formula & symmetry & case & theory & result & lab value \\
\hline
B2 RuGa & - & - & BLYP & lattice constant a 3.080 Å & a = 3.01 Å (CsCl type) \\
tetragonal thallium indium selenide & - & - & B3LYP & computed least direct gap 1.89 eV & smallest direct gap 1.36 eV (TlSe type, single crystal, forbidden direct transition, extrapolated to zero pressure, optical absorption) \\
tetragonal dimanganese antimonide & P4/nmm & - & BLYP & lattice constant a 4.027 Å; lattice constant c 6.591 Å & a = 4.1 Å \\
K2Hg(CN)4 & Fd-3m & - & optB88-vdW & elastic constant C33 22.4 GPa; elastic constant C44 1.4 GPa; elastic constant C66 1.4 GPa & - \\
rock-salt AgCl & Fm-3m & - & MACE-MPA-0 (a learned potential that was trained on PBE), at its own relaxed structure and not DFT's & formation energy -0.43 eV/atom & formation enthalpy -127.1 kJ/mol (chlorargyrite, 298.15 K) \\
beta-HfB$_{2}$O$_{5}$ & - & - & revPBE & computed least direct gap 4.59 eV & - \\
CsNbB$_{2}$O$_{6}$ & Pmn2$_{1}$ & - & PBE & formation energy -2.52 eV/atom & - \\
δ-NaAsSe$_{2}$ & - & - & HSE06+D3 & lattice constant a 5.666 Å; lattice constant b 23.464 Å; lattice constant c 11.347 Å & a = 5.83, b = 24.27, c = 11.82 Å (diffraction, on the paper's own axes) \\
La$_{4}$FeSb$_{2}$S$_{10}$ & Pbcm & - & r²SCANh & lattice constant a 15.086 Å; lattice constant b 7.670 Å; lattice constant c 13.402 Å & a = 15.066, b = 7.59, c = 13.341 Å (293 K, diffraction, on the paper's own axes) \\
Rb$_{3}$Ta$_{2}$AsS$_{11}$ & Cc & - & vdW-DF-cx & lattice constant a 14.412 Å; lattice constant b 12.776 Å; lattice constant c 9.541 Å; cell angle β 98.97 degrees & - \\
natalyite (NaVSi$_{2}$O$_{6}$) & - & - & revPBE & volume 11.3 Å³/atom & volume 10.70 Å³/atom (diffraction) \\
TmAu$_{3}$ & Pmmn & - & HSEsol & volume 18.6 Å³/atom & volume 18.83 Å³/atom (diffraction) \\
lithium zinc nitride & F-43m & - & BEEF-vdW & volume 10.1 Å³/atom & volume 9.67 Å³/atom (diffraction) \\
thorium oxide & Fm-3m & based on the r2SCAN crystal structure & CAM-B3LYP & computed least direct gap 9.47 eV & band gap 5.75 eV \\
CsSmCdSe$_{3}$ & Cmcm & - & AM05 & formation energy -1.35 eV/atom & - \\
iron thiophosphate & C2/m & - & RPBE & spin moment of Fe 3.33 μB & ordered moment 4.52 μB (monoclinic layered, single crystal, for Fe, 2 K, single-crystal neutron diffraction) \\
Zn$_{3}$In$_{2}$S$_{6}$ & P3m1 & - & rev-vdW-DF2 & formation energy -0.68 eV/atom & - \\
magnetoplumbite (lead hexaferrite) & - & - & r2SCAN & volume 10.7 Å³/atom & volume 10.44 Å³/atom (diffraction) \\
disodium tungstate & Fd-3m & - & optB86b-vdW & computed band gap 5.09 eV & - \\
Li2PbGeS4 & I-42m & on the r2SCAN structure & HSE06 & computed band gap 3.05 eV & band gap 2.41 eV \\
rock-salt barium sulphide & - & - & RPBE & static dielectric constant 16.7 & static permittivity 11.3 \\
PbBiO$_{2}$Cl & Cmcm & - & revTPSS & formation energy -1.30 eV/atom & - \\
B19 TiPt & Pmma & - & HSEsol & formation energy -1.05 eV/atom & - \\
L21 Cu$_{2}$MnIn & - & - & vdW-DF2 & volume 16.4 Å³/atom & volume 14.80 Å³/atom (diffraction) \\
BGO & I-43d & based on the r2SCAN crystal structure & r²SCAN0 & computed least direct gap 6.05 eV & band gap 4.1 eV (eulytite, 298 K, approximate) \\
chalcopyrite copper indium selenide & I-42d & - & rVV10 & isotropic shear modulus 19.6 GPa; isotropic Young's modulus 52.4 GPa; isotropic Poisson's ratio 0.337; elastic constant C11 68.7 GPa; elastic constant C12 46.1 GPa; elastic constant C13 46.0 GPa & shear modulus 21.81 GPa (polycrystal, 295 K, from pulse-echo speeds of sound), Young's modulus 58.94 GPa (polycrystal, 295 K, from pulse-echo speeds of sound), Poisson's ratio 0.35 (polycrystal, 295 K, from pulse-echo speeds of sound) \\
Mn3Ta2O8 & I41/a & - & revTPSS & spin moment of Mn 4.11 μB & - \\
chalcopyrite AgGaSe2 & I-42d & - & r²SCANh & lattice constant a 6.012 Å; lattice constant c 10.978 Å & a = 5.98 Å (chalcopyrite, 300 K) \\
β-MnS & F-43m & - & r²SCAN+D3 & TO phonon at Γ 295 cm⁻¹ & - \\
Pb$_{4}$FeSb$_{6}$S$_{14}$ & P2$_{1}$/c & - & r²SCANh & spin moment of Fe 3.46 μB & - \\
Ba$_{6}$SbB$_{3}$S$_{12}$ & P2$_{1}$/c & - & MS2 & formation energy -1.56 eV/atom & - \\
Heusler Rh$_{2}$CuSn & - & - & B3LYP & lattice constant a 6.245 Å & a = 6.146 Å (L21 Heusler, powder, 298 K) \\